Calculated properties

Task: estimate the DFT (PBE) result for a slab model of the (111) surface of cadmium fluoride (CdF2) (roughly 10 Å in thickness, outermost F sites occupied by Br).
Answer: average nearest-neighbor distance 2.457 Å, vertical height h between the lowest and highest atoms 9.631 Å and distance from a substituted site to the nearest host atom in the film 2.763 Å

Q: What does AM05 give for the β-TaNO (001) surface (d_slab = 7.7 Å) (remark: doubtful: it includes the strain energy of another functional's geometry)?
A: The surface energy γ is 1.83 J m-2.

Task: estimate the PBE+D3(BJ) result for a sheet of ZrSSe [P3m1] (2 layers) (remark: doubtful).
Answer: ionisation energy 5.72 eV

Q: What does DFT (PBEsol) give for Mo substituting for Ta in TaRuSb [F-43m] (1 in 8) (remark: doubtful)?
A: The ΔE_sub is 1.43 eV.

Task: estimate the r2SCAN meta-GGA result for ordered Hg0.4Zn0.6Te0.6Se0.4 [Cm].
Answer: calculated band gap 0.00 eV

Q: What does PBE+D3(BJ) give for the scandium vanadium telluride ScVTe10 [Amm2]?
A: The cell volume per atom is 30.7 Å³/atom.

Task: estimate the r2SCANh result for Zn2TeSe [P-4m2].
Answer: calculated band gap 2.12 eV
Experimentally, ZnSe0.5Te0.5 (alloy, F-43m) has a band gap of 2.3 eV.

Q: What does PET-OMat-S (machine-learned potential) give for Al_Sn in β-tin nitride (substitution level 1/12)?
A: The ΔE_sub is -1.99 eV.

Q: What does rev-vdW-DF2 give for H_i^{0} in boron nitride (BN) [Fmm2] (biaxially strained by +0.75% in the (010) plane, supercell of 24 atoms, boron-rich)?
A: The formation enthalpy is 3.10 eV.

Task: estimate the PBE+D4 result for NaO3I [P213].
Answer: harmonic average of the effective mass of holes over crystal directions 2.386 m0

Q: What does r2SCAN meta-GGA give for the (100) surface of Ga2Ta3 [P4/mbm] (13.7 Å film) (remark: doubtful: it includes the strain energy of another functional's geometry)?
A: The surface energy γ is 2.88 J m-2.

Task: estimate the r2SCAN meta-GGA result for the yttrium calcium cadmium selenide Y4CaCdSe8 [F-43m].
Answer: harmonic average of the effective mass of holes over crystal directions 0.575 m0 and E_mix (ref. Y2CaSe4 and Y2CdSe4, both Fd-3m) 2.564 meV atom⁻¹

Q: What does HSE06@PBE give for a neutral O vacancy (site 4 of 4) in Y2TaNbO8 [C2] (24-atom cell)?
A: The calculated widest band gap in the vicinity of the Fermi level is 3.558 eV and the calculated energy of the lowest unoccupied state relative to the highest occupied state is 2.037 eV.

Task: estimate the r2SCAN meta-GGA result for the Na3As-type sodium antimonide (0001) surface (d_slab = 14.3 Å).
Answer: calculated E_g (direct) 1.034 eV
When bulk Na3Sb (α, P63/mmc) is measured, the band gap is 1.1 eV.

Task: estimate the RPBE result for yttrium scandate (YScO3) [R3] (remark: doubtful: it includes the strain energy of another functional's geometry).
Answer: E_form -3.27 eV/atom

Task: estimate the r2SCAN meta-GGA result for the V2Nb2CN3 (010) surface [Cm] (d_slab = 6.1 Å).
Answer: workfunction 3.76 eV

Q: What does DFT (PBE) give for the ordered In0.5Ga0.5Sb (100) surface [Pmn21] (d_slab = 4.5 Å)?
A: The ionisation energy is 4.82 eV.

Q: What does GFN1-xTB (tight binding) give for ordered W0.25Mo0.75S0.75Se1.25 [P3m1]?
A: The calculated widest band gap in the vicinity of the Fermi level is 0.841 eV and the calculated energy of the lowest unoccupied state relative to the highest occupied state is 0.841 eV.

Q: What does DFT (PBEsol) give for the (111) surface of Pd [Fm-3m] (4.5 Å film)?
A: The workfunction is 5.35 eV.
In the lab, it shows a work function of 5.44 eV ((111) face).

Q: What does DFT-LDA give for the (311) surface of PdAl2 [Fm-3m] (3.6 Å film) (remark: doubtful)?
A: The N(E) within ~0.2 eV of E_F is 0.685 states/eV per atom.

Q: What does r2SCAN meta-GGA give for a sheet of Nb3S3Te2Se (remark: doubtful: the cell and its end members may not have kept one structure)?
A: The alloy formation energy referenced to the corresponding NbSSe and NbSTe sheets is -2.381 meV atom⁻¹.

Task: estimate the DFT-LDA result for the NiIrGeSi (110) surface [Pmm2] (d_slab = 9.1 Å).
Answer: calculated band gap 0.00 eV

Task: estimate the r2SCAN meta-GGA result for the SC16 aluminum arsenide (001) surface (d_slab = 13.9 Å).
Answer: calculated E_g (direct) 1.508 eV
Experiment gives bulk AlAs (zincblende, F-43m) a smallest direct gap of 3.03 eV (300 K, excitonic gap, photoluminescence).

Task: estimate the PBE+D3(BJ) result for a neutral S-on-W antisite in WVS4 [Amm2] (under -3% of biaxial strain in the (10-10) plane, 24-atom cell) (remark: doubtful).
Answer: net magnetic moment of the simulation cell (spin only) 1.975 μ_B

Task: estimate the DFT (PBEsol) result for V_Li^{0} (site 1 of 2) in ZrLi2TeO6 [R3] (40-atom simulation cell, with respect to the elemental phases) (remark: doubtful: it includes the strain energy of another functional's geometry).
Answer: formation enthalpy 5.12 eV

Task: estimate the PET-OMat-S (machine-learned potential) result for the tantalum molybdenum sulfide TaMoS4 [Pm] (remark: doubtful: it includes the strain energy of another functional's geometry).
Answer: E_form -0.94 eV/atom

Q: What does HSE06 hybrid DFT give for the (11-20) surface of In2AlAs2Sb [P3m1] (8.6 Å film)?
A: The electron affinity χ is 3.73 eV.

Task: estimate the DFT (PBE) result for the beta-germanium nitride (0001) surface (d_slab = 4.6 Å).
Answer: ionisation energy 6.17 eV

Q: What does PET-MAD-S 1.6 (machine-learned potential) give for ordered Al0.5In0.5N [P3m1]?
A: The cell volume per atom is 12.9 Å³/atom.

Task: estimate the DFT (PBEsol) result for Zr4CAs4 [I4/mmm].
Answer: lowest optical phonon frequency at Γ (imaginary shown as negative) -57.96 1/cm

Q: What does r2SCAN meta-GGA give for the cobalt iron nickel phosphide Co3Fe2NiP4 [Pmm2] (remark: doubtful: it includes the strain energy of another functional's geometry)?
A: The E_mix (ref. Co3Ni3P4 and Co3Fe3P4, both Pmm2) is -7.459 meV atom⁻¹.

Q: What does PBE+D3(BJ) give for a sheet of InGaSe2 [R3m] (1 layer) (remark: doubtful)?
A: The ionisation energy is 6.05 eV.